First-principles data

As measured, unstrained MgCO3 (R-3c) has a thermal conductivity of 7.32 W/(m K) (polycrystal, 99% dense, 308 K, steady state). As measured, unstrained MgCO3 (magnesite, R-3c) has a thermal conductivity of 5.83 W/(m K) and a thermal conductivity of 5.82 W/(m K) (298 K, natural). According to PET-MAD-S 1.6 (machine-learned potential), calcite-type MgCO₃ (-0.8% biaxial strain in the (10-10) plane) has a direction-averaged lattice contribution to the thermal conductivity at 300 K of 17.47 W m⁻¹ K⁻¹, a κ_ph(300 K) perpendicular to the c axis of 17.31 W m⁻¹ K⁻¹, a lattice thermal conductivity in the c direction at 300 K of 17.78 W m⁻¹ K⁻¹ and an average lattice thermal conductivity of the isotopically pure crystal at 300 K of 17.89 W m⁻¹ K⁻¹.